{"compound": "trigonal Al3 B1 N3 P1", "space_group": "P3m1, No. 156", "method": "HISS", "calculated Eg [eV]": 2.8}
{"compound": "rhombohedral B2 N1 P1", "space_group": "R3m, No. 160", "system": "-0.75% biaxial strain in the (0001) plane", "method": "DFT-HSE06", "volume [A^3/atom]": 9}
{"compound": "C3Si5", "space_group": "R3m", "method": "DFT (LDA)", "density of states N(E) averaged over approximately EF ± 0.2 eV [states/eV per atom]": 0.179}
{"compound": "rhombohedral N2 Sr1 Ti1", "space_group": "R-3m, No. 166", "system": "on the lattice of SrHfN2", "method": "PBEsol+DMFT", "calculated Eg [eV]": 0.8, "experiment": "unstrained N2 Sr1 Ti1 (P4/nmm): band gap 1.63 eV (polycrystal, optical absorption edge)"}
{"compound": "cubic In1 Y2 Zn1", "space_group": "Fm-3m, No. 225", "method": "r²SCAN+SOC", "volume [A^3/atom]": 25}
{"compound": "tetragonal Ag1 Ca1 Cu1 Si2", "space_group": "I-4m2, No. 119", "system": "at 3 GPa", "method": "PET-MAD-S 1.6 (machine-learned potential)", "remark": "without LO-TO splitting", "highest phonon wavenumber at q = 0 (without LO–TO splitting) [cm^-1]": 452}
{"compound": "tetragonal Fe5 Ni1", "space_group": "P4/mmm, No. 123", "system": "-3% uniaxial strain along [001]", "method": "DFT-PBEsol", "remark": "not the ground state", "net magnetization [μB/atom]": 2.0}
{"compound": "tetragonal Cs1 Li1 Mn1 Te2", "space_group": "I-4m2, No. 119", "system": "-1.6% biaxial strain in the (001) plane", "method": "DFT-r2SCAN", "remark": "not the ground state", "lowest Γ-point phonon frequency excluding acoustic modes (imaginary reported as negative) [cm^-1]": 51.98}